r2SCAN+U run on orthorhombic CuF8Ni2Sr (Cmmm) finished: cell volume per atom = 13 Å^3/atom
r2SCAN run on Hf2Pd3Cu4 (C2/m) finished: cell volume per atom = 15 Å^3/atom
r2SCAN run on Ba2Ag3Au4In (P-4m2) finished: cell volume per atom = 25 Å^3/atom
r2SCAN run on Pu4Sn3O4 (I4/mmm) finished: cell volume per atom = 21 Å^3/atom
r2SCAN run on tetragonal Au2Ga2Sr (P4/nmm) finished: cell volume per atom = 21 Å^3/atom
r2SCAN+rVV10 run on Y4Te3Se (R-3m) finished: cell volume per atom = 28 Å^3/atom
r2SCAN run on Ti6CSe2 (C2/m) finished: cell volume per atom = 15 Å^3/atom
r2SCAN run on tetragonal Ag2Zr3 (I4/mmm) finished: cell volume per atom = 21 Å^3/atom
r2SCAN+U+rVV10 run on monoclinic Cl7CsTi2 (P21/m) finished: cell volume per atom = 26 Å^3/atom [experiment: Cl7CsTi2 (P2/c): volume 26.16 Å³/atom (diffraction)]
r2SCAN run on monoclinic Au2Ca8Pd (Cm) finished: cell volume per atom = 32 Å^3/atom
r2SCAN+rVV10 run on monoclinic Bi2Cu (C2/m) finished: cell volume per atom = 25 Å^3/atom
r2SCAN run on Sc4ZrZn5 (P4/mmm) finished: cell volume per atom = 18 Å^3/atom
r2SCAN run on rhombohedral Cs2F6RbSn (R-3m) finished: cell volume per atom = 24 Å^3/atom
r2SCAN run on orthorhombic K3O2Pd (Pnnm) finished: cell volume per atom = 22 Å^3/atom
r2SCAN run on cubic ClNa6O5P (F-43m) finished: cell volume per atom = 16 Å^3/atom
r2SCAN run on SrMg2SnGe (I4mm) finished: cell volume per atom = 26 Å^3/atom
r2SCAN run on tetragonal BaHgIn3 (I4mm) finished: cell volume per atom = 29 Å^3/atom
r2SCAN run on tetragonal Ge2KZn2 (I4/mmm) finished: cell volume per atom = 20 Å^3/atom
r2SCAN+rVV10 run on rhombohedral AsBa8Cl4P3 (R-3m) finished: cell volume per atom = 35 Å^3/atom
r2SCAN run on orthorhombic Fe (Cmcm) finished: cell volume per atom = 12 Å^3/atom [experiment: Fe (Im-3m): volume 11.78 Å³/atom (diffraction)]
r2SCAN+rVV10 run on trigonal Cs3I9Sn2 (P-3m1) finished: cell volume per atom = 44 Å^3/atom
r2SCAN run on tetragonal As4Ni3ScSr2 (P-4m2) finished: cell volume per atom = 19 Å^3/atom
r2SCAN run on monoclinic Au2PtSb2Sn2 (C2/m) finished: cell volume per atom = 23 Å^3/atom
r2SCAN run on monoclinic BGaH3KO10P2 (C2/c) finished: cell volume per atom = 10 Å^3/atom
r2SCAN run on Sc3Hf4Zr2 (P-1) finished: cell volume per atom = 23 Å^3/atom
r2SCAN+U run on monoclinic Co2MgNa3O6 (C2) finished: cell volume per atom = 10 Å^3/atom
r2SCAN run on tetragonal Ag4InSr2Zn3 (P-4m2) finished: cell volume per atom = 23 Å^3/atom
r2SCAN run on triclinic Al3FO6Sr2 (P-1) finished: cell volume per atom = 14 Å^3/atom
r2SCAN run on cubic Ba2IrPtSr6 (Fm-3m) finished: cell volume per atom = 44 Å^3/atom
r2SCAN+rVV10 run on RbLa2AuS4 (Cmcm) finished: cell volume per atom = 27 Å^3/atom
r2SCAN run on orthorhombic IrRh5Ti2 (Pbam) finished: cell volume per atom = 14 Å^3/atom
r2SCAN run on orthorhombic Fe5RuTa6 (Cmmm) finished: cell volume per atom = 15 Å^3/atom